DFT results

At the r²SCAN level, tetragonal Pd-Pt-Zn compound Pd8Pt11Zn5 in P4/mmm shows a V/N of 14.7 Å³/atom.
According to r²SCAN, tetragonal RbCu4PoS2 in P4mm has a V/N of 20.5 Å³/atom.
At the rev-vdW-DF2 level, tetragonal Na2ReNCl4 in P4mm shows a V/N of 22.6 Å³/atom.
According to r²SCAN, cubic Lu-Tl compound LuTl in Pm-3m has a V/N of 25.5 Å³/atom.
At the r²SCAN+rVV10 level, orthorhombic NaGaTe2 (sodium gallium telluride) in Fdd2 shows a V/N of 31.3 Å³/atom.
According to r²SCAN, Sr2LaNbO6 in P21 has a V/N of 15.0 Å³/atom.
At the r²SCAN level, YZr3S6 in C2/m shows a V/N of 22.1 Å³/atom.
At the r²SCAN+rVV10 level, YAuO2 in P63/mmc shows a V/N of 16.3 Å³/atom.
According to r²SCAN+rVV10, tetragonal Ba2HfTe2Se2 in I4/mmm has a V/N of 33.3 Å³/atom.
At the r²SCAN level, trigonal Sr3ZnSb2O9 in P-3m1 shows a V/N of 12.8 Å³/atom.
At the r²SCAN level, orthorhombic Th-Tc-Al compound Th2Tc3Al in Cmcm shows a V/N of 19.5 Å³/atom.
At the HSE06 level, K3TlF4 in I4/mmm shows a V/N of 20.3 Å³/atom.
According to r²SCAN+rVV10, orthorhombic BeZnH4 (beryllium zinc hydride) in C2221 has a V/N of 9.1 Å³/atom.
According to r²SCAN+U+rVV10, cubic manganese(II) bromide (MnBr2) in Fd-3m has a V/N of 27.0 Å³/atom.
According to optB86b-vdW, tetragonal strontium hydride chloride (SrHCl) in P4/nmm has a V/N of 19.2 Å³/atom. Measurements on it find a volume of 19.55 Å³/atom (diffraction).
According to r²SCAN, orthorhombic YRhSi2 (yttrium rhodium silicide) in Cmcm has a V/N of 17.7 Å³/atom.